DFT results

## La5Zn in P4/mmm
r2SCAN results
shear modulus: 17.3 GPa
Young's modulus: 43.2 GPa
Poisson ratio: 0.25
density: 6.10 g/cm³
hydrostatic bulk modulus: 29.0 GPa
universal anisotropy index: 1.9

## La3AuIn3Ge2 in P-62m
r2SCAN results
shear modulus: 28.8 GPa
Young's modulus: 75.7 GPa
Poisson ratio: 0.31
density: 7.98 g/cm³
hydrostatic bulk modulus: 67.7 GPa
universal anisotropy index: 1.4

## Ta2Ge in Pnma
r2SCAN results
shear modulus: 108 GPa
Young's modulus: 277 GPa
Poisson ratio: 0.28
density: 14.3 g/cm³
hydrostatic bulk modulus: 209 GPa
universal anisotropy index: 0.60

## GeB3 in Imma
r2SCAN results
shear modulus: 132 GPa
Young's modulus: 308 GPa
Poisson ratio: 0.16
density: 4.10 g/cm³
hydrostatic bulk modulus: 152 GPa
universal anisotropy index: 0.05

## BaAu6Al in R-3m
r2SCAN results
shear modulus: 17.6 GPa
Young's modulus: 49.4 GPa
Poisson ratio: 0.41
density: 12.4 g/cm³
hydrostatic bulk modulus: 86.4 GPa
universal anisotropy index: 3.0

## Mg2Cu2In in P4/mbm
r2SCAN results
shear modulus: 37.7 GPa
Young's modulus: 96.1 GPa
Poisson ratio: 0.27
density: 5.62 g/cm³
hydrostatic bulk modulus: 69.2 GPa
universal anisotropy index: 1.1

## Ag2CrF6 in P-1
r²SCAN+U results
shear modulus: 9.5 GPa
Young's modulus: 26.4 GPa
Poisson ratio: 0.39
density: 5.23 g/cm³
hydrostatic bulk modulus: 32.6 GPa
universal anisotropy index: 16

## In2SbP in Cm
r²SCAN+rVV10 results
shear modulus: 27.2 GPa
Young's modulus: 70.3 GPa
Poisson ratio: 0.29
density: 5.34 g/cm³
hydrostatic bulk modulus: 56.3 GPa
universal anisotropy index: 0.64

## Hf2FeGe2 in C2/m
r2SCAN results
shear modulus: 80.2 GPa
Young's modulus: 203 GPa
Poisson ratio: 0.27
density: 11.1 g/cm³
hydrostatic bulk modulus: 146 GPa
universal anisotropy index: 0.49

## C7H10F6O3 in P21
r²SCAN+rVV10 results
shear modulus: 5.3 GPa
Young's modulus: 13.8 GPa
Poisson ratio: 0.31
density: 1.82 g/cm³
hydrostatic bulk modulus: 11.2 GPa
universal anisotropy index: 1.5

## K2NiF4-type Ca2SiO4 in I4/mmm
r2SCAN results
shear modulus: 112 GPa
Young's modulus: 276 GPa
Poisson ratio: 0.23
density: 3.86 g/cm³
hydrostatic bulk modulus: 172 GPa
universal anisotropy index: 0.16
measured: Ca2SiO4 (P21/c): bulk modulus = 103 GPa (powder); Ca2SiO4 (larnite (β), P21/c): density = 3.28 g/cm³ (measured specific gravity); Ca2SiO4 (phase not stated): Young's modulus = 140 GPa

## HoCo4B4 in P42/nmc
r2SCAN results
shear modulus: 118 GPa
Young's modulus: 303 GPa
Poisson ratio: 0.29
density: 8.60 g/cm³
hydrostatic bulk modulus: 239 GPa
universal anisotropy index: 0.79

## La2TiPd9 in P4/mmm
r2SCAN results
shear modulus: 54.6 GPa
Young's modulus: 145 GPa
Poisson ratio: 0.32
density: 10.3 g/cm³
hydrostatic bulk modulus: 136 GPa
universal anisotropy index: 0.05

## KFeBP2O8(OH) in P21/c
r²SCAN+U results
shear modulus: 27.0 GPa
Young's modulus: 66.4 GPa
Poisson ratio: 0.23
density: 2.86 g/cm³
hydrostatic bulk modulus: 31.5 GPa
universal anisotropy index: 3.3
measured: KFeBP2O8(OH) (triclinic, P-1): density = 3.031 g/cm³ (single crystal, calculated from X-ray cell)

## BaPdGa3 in Cmcm
r2SCAN results
shear modulus: 36.4 GPa
Young's modulus: 92.4 GPa
Poisson ratio: 0.27
density: 6.94 g/cm³
hydrostatic bulk modulus: 66.1 GPa
universal anisotropy index: 0.20

## PdCu4 in I4/m
r2SCAN results
shear modulus: 50.0 GPa
Young's modulus: 136 GPa
Poisson ratio: 0.36
density: 9.82 g/cm³
hydrostatic bulk modulus: 168 GPa
universal anisotropy index: 1.8

## AgZn2Al3 in Cmc21
r2SCAN results
shear modulus: 41.4 GPa
Young's modulus: 107 GPa
Poisson ratio: 0.29
density: 5.23 g/cm³
hydrostatic bulk modulus: 82.6 GPa
universal anisotropy index: 0.45

## Pd8Ge2As in C2/m
r2SCAN results
shear modulus: 32.8 GPa
Young's modulus: 92.0 GPa
Poisson ratio: 0.40
density: 10.6 g/cm³
hydrostatic bulk modulus: 158 GPa
universal anisotropy index: 1.4

## NbB in Pnma
r2SCAN results
shear modulus: 209 GPa
Young's modulus: 500 GPa
Poisson ratio: 0.19
density: 7.53 g/cm³
hydrostatic bulk modulus: 273 GPa
universal anisotropy index: 0.06
measured: NbB (Cmcm): density = 7.5 g/cm³

## C4H8N2O6U in C2/c
r²SCAN+rVV10 results
shear modulus: 10.9 GPa
Young's modulus: 27.9 GPa
Poisson ratio: 0.29
density: 3.41 g/cm³
hydrostatic bulk modulus: 16.3 GPa
universal anisotropy index: 4.6

## Y3Mg2TiS8 in R-3m
r2SCAN results
shear modulus: 27.1 GPa
Young's modulus: 71.9 GPa
Poisson ratio: 0.33
density: 3.13 g/cm³
hydrostatic bulk modulus: 69.0 GPa
universal anisotropy index: 0.37

## Mg2Pd2Ga3 in C2/m
r2SCAN results
shear modulus: 42.9 GPa
Young's modulus: 111 GPa
Poisson ratio: 0.30
density: 6.58 g/cm³
hydrostatic bulk modulus: 90.6 GPa
universal anisotropy index: 0.81

## CaLaAgSi3 in Fmmm
r2SCAN results
shear modulus: 50.0 GPa
Young's modulus: 124 GPa
Poisson ratio: 0.24
density: 4.65 g/cm³
hydrostatic bulk modulus: 75.4 GPa
universal anisotropy index: 0.29

## Ni4CuZn5 in P4/mmm
r2SCAN results
shear modulus: 58.3 GPa
Young's modulus: 156 GPa
Poisson ratio: 0.34
density: 8.84 g/cm³
hydrostatic bulk modulus: 161 GPa
universal anisotropy index: 4.3